{"compound": "tetragonal germania", "system": "initial symmetry Pnnm", "measured": "volume 9.21 Å³/atom (diffraction)", "method": "PBE+D3(BJ)", "average volume per atom [Å³ per atom]": 9.6}
{"compound": "TiSiO4", "space_group": "P-3m1", "method": "DFT-PBE", "ρ_calc [g/cm3]": 1.865, "⟨dNN⟩ [Å]": 1.703, "cell parameter a [Å]": 5.487, "unit cell dimension c [Å]": 9.559, "average of the 4 shortest interatomic distances from the Ti site [Å]": 1.794}